Simulation summary

According to r2SCAN, an iodine atom occupying a sulfur lattice site (I_S) in CHfSZr in P63mc, No. 186 (1/8 substitution) has an a-axis lattice constant of 3.423 Å, a lattice parameter c of 12.28 Å, an average distance from the dopant site to its 6 nearest neighbors of 2.835 Å and a relative change in mean atomic volume of 2.557 %.
According to r2SCAN, a platinum atom occupying a palladium lattice site (Pt_Pd) in Al3IrPd2Y3 in P31m, No. 157 (1/6 substitution) has an a-axis lattice constant of 7.032 Å, a lattice parameter c of 4.133 Å, an average distance from the dopant site to its 9 nearest neighbors of 2.887 Å and a relative change in mean atomic volume of -0.126 %.
At the r2SCAN level, Al6As5GaP2 in R3m, No. 160 shows an a-axis lattice constant of 3.972 Å and a lattice parameter c of 68.13 Å.
According to r2SCAN, S4Se4Sn3Ti in C2, No. 5 has an a-axis lattice constant of 12.88 Å, a b-axis length of 7.516 Å and a lattice parameter c of 7.428 Å.
According to PBEsol, BeZnTe2 in Pmn21 has an a-axis lattice constant of 4.123 Å, a b-axis length of 8.273 Å, a lattice parameter c of 5.835 Å, a density of 5.500 g/cc, a mean nearest-neighbour (NN) spacing of 2.474 Å and an average distance between Be and its 4 nearest neighbours of 2.452 Å.
According to r2SCAN, an arsenic atom occupying a sulfur lattice site (As_S) (next to 3 Sn) in S4Se4Sn3Zr in C2/m, No. 12 (12.5% As-doped) has an a-axis lattice constant of 13.25 Å, a b-axis length of 7.521 Å, a lattice parameter c of 7.738 Å, an average distance from the dopant site to its 3 nearest neighbors of 2.701 Å and a relative change in mean atomic volume of 0.848 %.
According to r2SCAN, a bismuth atom occupying a tellurium lattice site (Bi_Te) (next to 2 Ac, 3 Na and 1 Sb) in AcNa2SbTe4 in P2/m, No. 10 (1/16 substitution) has an a-axis lattice constant of 7.968 Å, a lattice parameter c of 8.003 Å and an average distance from the dopant site to its 6 nearest neighbors of 3.327 Å.
At the r2SCAN level, As2Ga6NP3 in Pm, No. 6 shows an a-axis lattice constant of 6.581 Å, a b-axis length of 3.806 Å, a lattice parameter c of 9.267 Å, a density of 4.830 g/cc, a mean nearest-neighbour (NN) spacing of 2.241 Å and an angle β between the conventional lattice vectors a and c of 90.34 degrees.
Measurements on O3PbTi (P4mm) find a = 3.9, c = 4.14 Å (tetragonal perovskite (E2_1)). At the HSE06 level, tetragonal perovskite O3PbTi shows an a-axis lattice constant of 3.808 Å and a lattice parameter c of 4.679 Å.
As measured, MgGeO3 (C2/c) has a = 9.604, b = 8.937, c = 5.16 Å (298 K, X-ray powder diffraction, on the paper's own axes). According to HSE06, clinopyroxene MgGeO3 in C2/c has an a-axis lattice constant of 9.624 Å, a b-axis length of 8.958 Å and a lattice parameter c of 5.167 Å.
At the r2SCAN level, a boron atom occupying a carbon lattice site (B_C) in CFSr in C2/m, No. 12 (1/8 substitution) shows an a-axis lattice constant of 7.273 Å, a b-axis length of 4.081 Å, a lattice parameter c of 7.206 Å, a mean separation between the doped site and its nearest neighbour (NN) of 1.366 Å and a relative change in mean atomic volume of 0.197 %.
According to HSE06, an aluminum atom occupying a germanium lattice site (Al_Ge) (site 2 of 2) in ordered GeZr0.5Ti0.5O3 in R3m, No. 160 (1/6 substitution) has an a-axis lattice constant of 5.630 Å, a lattice parameter c of 14.45 Å, an average distance from the dopant site to its 3 nearest neighbors of 1.823 Å and a relative change in mean atomic volume of 0.098 %.